AlB2-type magnesium diboride (pressure: 6 GPa) was studied in PET-OMAD-S (machine-learned potential), where its cell volume per atom equals 9 Å³/atom. Experimentally, MgB2 (P6/mmm) at ambient pressure has a volume of 9.68 Å³/atom (diffraction).
Within r2SCAN meta-GGA, tetragonal CsLiSnN2 (space group P-4m2) (biaxial ε∥ = +1%, (001) plane) (remark: doubtful) is found to have a reciprocal of the direction-averaged inverse hole effective mass of 1.574 mₑ.
monoclinic gallium sesquiselenide was studied in HSE06@PBE, where its theoretical minimum direct energy gap equals 1.951 eV. Experimentally, it has a band gap of 2.28 eV (optical absorption edge).
monoclinic W3MoS2Se6 (space group Pm) (uniaxial [010] strain of +3%, laterally clamped) was studied in GLLB-SC, where its theoretical bandgap equals 1.3 eV.
Within DFT (PBE), tetragonal HoV9Ge4 (space group I4/mcm) is found to have a cell parameter a of 8.322 angstrom and a c lattice constant of 12.67 angstrom.
Within r2SCAN meta-GGA, LiBiZr2O6 (space group P4/mmm) (remark: doubtful) is found to have a reciprocal of the direction-averaged inverse hole effective mass of 1.656 mₑ.
Within MACE-MPA-0 (machine-learned potential), CoAl3 (space group R-3m) is found to have a Voigt–Reuss–Hill shear modulus of 42.01 GPa, an E_VRH of 110.1 GPa, a C11 of 141.0 GPa, a C12 of 75.13 GPa, a C13 of 58.44 GPa and a C33 of 215.5 GPa.
Within SCAN, Co3NiSi8 (space group I4/mmm) (+2% biaxial strain in the (001) plane) is found to have a theoretical bandgap of 0.0 eV.